Experimentally, MnAs (hexagonal NiAs-type, P63/mmc) has a saturation moment per atom of 1.7 μB (single crystal, 0 K, magnetization). We ran WC on manganese arsenide in Pnma and found that its magnetization M is 0.84 μB/atom.